DFT results

crystal & symmetry & system & functional & remark & V/N [Å^3/atom] & measured \\
\hline
ZrVTa2Ti2C6 & P3m1 & (0001)-plane biaxial strain: -2% & DFT-PBEsol & - & 10.3 & - \\
Ga7P6As & Cm & - & DFT-PBEsol & - & 20.4 & - \\
ScAlN2 & C2 & - & PET-OMAD-S (machine-learned potential) & - & 9.8 & - \\
Zr3VO8 & Pm-3m & P = 8 GPa & DFT-PBEsol & - & 10.0 & - \\
Pd2Si & P63/mmc & - & SevenNet-0 (machine-learned potential) & - & 14.4 & Pd2Si (P-62m): volume = 13.94 Å³/atom (diffraction) \\
Zn2SeTe & R3m & +2% uniaxial deformation along [0001] & Stillinger-Weber (force field) & - & 25.9 & - \\
K2VNbO6 & P4/mmm & - & DFT-PBEsol & - & 11.8 & - \\
Ni6GeSi5 & Pmm2 & - & PET-OMat-S (machine-learned potential) & doubtful: it relaxed to a cell whose proportions differ from the given one's by over 8% & 11.8 & - \\
Si3Ge3N8 & Pm & - & DFT-PBE & - & 11.6 & - \\
AlB2N2Sb & Cm & - & revPBE+D3(BJ) & doubtful: it relaxed to a cell whose proportions differ from the given one's by over 8% & 13.6 & - \\
BaSi & Cmcm & (001)-plane biaxial strain: -3% & DFT-PBE & - & 30.4 & unstrained BaSi (Cmcm): volume = 30.97 Å³/atom (diffraction) \\
Ti & Fm-3m & - & SCAN & - & 17.2 & Ti (P63/mmc): volume = 17.64 Å³/atom (diffraction) \\
KLaSn2O6 & P4/mmm & (001)-plane biaxial strain: +3% & DFT-PBEsol & - & 14.0 & - \\
Cu3Au-type Pt3In & - & - & PET-OMat-S (machine-learned potential) & - & 16.6 & volume = 15.86 Å³/atom (diffraction) \\
YScInN3 & I4mm & (100)-plane biaxial strain: -1% & PET-OMAD-S (machine-learned potential) & - & 12.6 & - \\
Tm2PtCrO6 & P21/c & - & PBE+U & - & 11.6 & - \\
GaAs & P63/mmc & at 12 GPa & PBE+D3(BJ) & - & 16.9 & GaAs (F-43m) at ambient pressure: volume = 22.59 Å³/atom (diffraction) \\
W3MoS8 & P-6m2 & +1% uniaxial deformation along [1-100] & GFN1-xTB (tight binding) & - & 17.3 & - \\
Fe4Co & Fmmm & (001)-plane biaxial strain: -1% & DFT-PBEsol & - & 10.8 & - \\
NiCuCd3P10 & R3m & - & DFT-PBE & - & 19.5 & - \\
ZnSn4SeTe4 & I4mm & - & DFT-PBE & - & 30.4 & - \\
LaLuAl2O6 & R32 & - & MACE-MPA-0+D3(BJ) (machine-learned potential) & - & 10.4 & - \\
MgZnSSe & P3m1 & +1.6% uniaxial deformation along [0001] & PET-OMAD-S (machine-learned potential) & - & 22.6 & - \\
GaAlN2 & P3m1 & (11-20)-plane biaxial strain: -2.4% & DFT-r2SCAN & - & 10.5 & - \\